Simulation summary

When the scandium indium nitride ScInN2 in R-3m (+0.75% uniaxial strain along [0001]) is calculated with GW (G0W0 from PBE), the theoretical smallest direct gap is 2.966 eV.
When Lu2S2Se in P-3m1 is calculated with PBE+D3(BJ), the theoretical smallest direct gap is 1.879 eV.
When the hafnium zinc oxide HfZnO3 in R32 (+2.25% uniaxial strain along [0001]) is calculated with HSE06, the theoretical smallest direct gap is 5.427 eV.
When MgZnGe2O6 in R3 (-2% biaxial strain in the (0001) plane) is calculated with HSE06@PBE, the theoretical smallest direct gap is 5.266 eV.
When the calcium barium hafnium oxide CaBaHf2O6 in P4/mmm is calculated with PBE, the theoretical smallest direct gap is 3.933 eV.
We ran r2SCAN on Na2Cu4S3 in C2/m (+2.4% biaxial strain in the (010) plane, other dimensions held) (remark: doubtful: the gap is so narrow that the bands may be crossed or inverted) and found that its theoretical smallest direct gap is 0.038 eV.
Measurements on MgZnO2 (alloy, P63mc) find a band gap of 4.5 eV (film). We ran GW (G0W0 from PBEsol) on MgZnO2 in P-4m2 (at 15 GPa) and found that its theoretical smallest direct gap is 4.075 eV.
When the hafnium platinum silicide HfPtSi in F-43m (+2% uniaxial strain along [001]) is calculated with GW (G0W0 from PBE), the theoretical smallest direct gap is 2.295 eV.
When a nanosheet of GeBi2Te4 is calculated with HSE06@PBE, the theoretical smallest direct gap is 1.496 eV.
In the lab, In0.75Ga0.25P (P63mc) shows a band gap of 1.6 eV (nanostructure, 10 K, photoluminescence assigned to band-to-band emission). We ran HSE06 on the indium gallium phosphide In3GaP4 in P-43m and found that its theoretical smallest direct gap is 1.878 eV.
When NaNbSe2 in P63/mmc is calculated with HSE06@PBE, the theoretical smallest direct gap is 1.590 eV.
Measurements on unstrained InSe (rhombohedral, R3m) find a smallest direct gap of 1.35 eV. When γ-InSe (+2% uniaxial strain along [0001]) is calculated with LDA, the theoretical smallest direct gap is 0.212 eV.
When trigonal Mg3Sb2 is calculated with LAK, the theoretical smallest direct gap is 1.712 eV.
When a nanosheet of TlTeCl is calculated with PBE, the theoretical smallest direct gap is 1.128 eV.
In the lab, unstrained InGaZnO4 (R-3m) shows a band gap of 3.27 eV (powder, optical gap). We ran HSEsol on the indium gallium zinc oxide InGaZnO4 in R3m (-1% biaxial strain in the (0001) plane) and found that its theoretical smallest direct gap is 2.894 eV.
When TiSiC2 in P63mc is calculated with r2SCAN, the theoretical smallest direct gap is 1.284 eV.
We ran GW (G0W0 from LDA) on cubic CsPbBr3 in Pm-3m and found that its theoretical smallest direct gap is 2.631 eV.
In the lab, WS2 (P63/mmc) shows a smallest direct gap of 2.0 eV (300 K, A exciton transition energy, exciton binding not added). We ran HSE06@PBE on the tungsten sulfide WS2 in P63/mmc and found that its theoretical smallest direct gap is 2.362 eV.
When Cs2SeBr6 in Fm-3m (+1.2% uniaxial strain along [111]) is calculated with PBEsol, the theoretical smallest direct gap is 2.036 eV.
Experimentally, SiO2 (P42/mnm) has an optical gap of 8.75 eV (single crystal, 290 K, optical absorption threshold). When β-quartz SiO2 is calculated with r2SCAN, the theoretical smallest direct gap is 6.399 eV.
Measurements on unstrained ZnCd3O4 (alloy, Fm-3m) find an optical gap of 2.8 eV. When the zinc cadmium oxide ZnCd3O4 in P-43m (-1% biaxial strain in the (001) plane) is calculated with HSE06+D3(BJ)-ATM, the theoretical smallest direct gap is 1.191 eV.
When Cs6OCl4 in R-3c (-2% biaxial strain in the (0001) plane) is calculated with HSE06@PBE, the theoretical smallest direct gap is 3.416 eV.
When the yttrium indium gallium oxide Y2InGaO6 in P-6m2 is calculated with r2SCAN, the theoretical smallest direct gap is 3.187 eV.
When Sn5S3Se7 in Cm is calculated with HSE06@PBE, the theoretical smallest direct gap is 1.398 eV.